When γ-Nb4N3 in I4/mmm is calculated with r²SCAN, the net magnetic moment μ is 0.00 μB/atom. When RbNbO(SO4)2 in Pnma is calculated with r²SCAN, the net magnetic moment μ is 0.00 μB/atom. When BaAg2Cl4 in I422 is calculated with a fit to the RPA's screening (on r²SCAN's bands), the range-separation parameter μ is 1.29 Å⁻¹. We ran r²SCAN on MgAlBO4 in Pnma and found that its ΔEf is -3.03 eV per atom. We ran RPBE on a NpAl3(111) slab in Pm-3m and found that its *OH adsorption energy ΔE from RPBE is -1.22 eV, its Ead of Cl using RPBE is -1.73 eV and its RPBE adsorption energy difference ΔE_Cl − ΔE_OH is -0.51 eV. We ran r²SCAN on ZrPd3 in Pm-3m and found that its mean atomic volume is 16.0 A^3/atom. Experimentally, ZrPd3 (P63/mmc) has a volume of 15.74 Å³/atom (diffraction). We ran PBEsol on SiC: 4H-SiC with 2 N added and 3 C removed, in charge state +2, structure 4160fc and found that its energy relative to the starting structure is -0.36 eV. When Rb3PdF5 in P4/mbm is calculated with r²SCAN, the density is 4.32 g/cm3, the formation energy ΔEcp relative to the most competing phases is 8 meV per atom and the E_coh per atom is 3.67 eV per atom. When wurtzite ZnO in P63mc is calculated with r²SCAN, the hydrogenic donor binding energy is 36.51 meV, the effective donor Bohr radius aD is 21.6 Å and the static relative permittivity εr screening a point charge is 9.1. We ran r²SCAN on PuRhBi in F-43m (remark: the magnetic order is undecided) and found that its net magnetic moment μ is 0.00 μB/atom. We ran r²SCAN+rVV10 on TiBrCl in P-3m1 and found that its calculated bandgap is 0.71 eV. We ran r²SCAN+rVV10 on a Pt5GaP(001) slab in P4/mmm and found that its work function Φ is 5.67 eV. When lutetium orthoaluminate perovskite is calculated with DD-r²SCANH with spin-orbit coupling, the minimum direct energy gap less the fundamental gap with the dielectric-dependent hybrid DD-r²SCANH is 0.00 eV. When beta-hafnium nitride iodide is calculated with HSE, the calculated smallest direct band-gap energy Eg,dir is 2.99 eV. We ran RPBE on a La3Cu4Ge4(107) slab in Immm and found that its Ead of H using RPBE is -0.73 eV. When ⅓ CN + ⅓ F + ⅓ P on the C face of 3C-SiC(111) at −1% strain is calculated with GGA-PBEsol (remark: counted from the hydrogen-terminated face), the induced surface stress Δσs is -4.34 N/m.